Calculated properties

When Ca₄TeSe₃ (R-3m) is calculated with r2SCAN+rVV10, the volume is 27.2 Å³/atom.

We ran r2SCAN on SrAuSnF₇ (strontium gold tin fluoride) (Pma2) and found that its volume is 15.1 Å³/atom.

When cupric oxide (I4₁/acd) is calculated with r2SCAN+U+rVV10, the volume is 9.6 Å³/atom. In the lab, CuO (C2/c) shows a volume of 10.13 Å³/atom (diffraction).

We ran r2SCAN on Hf₅Au₆In₇ intermetallic (P3m1) and found that its volume is 22.4 Å³/atom.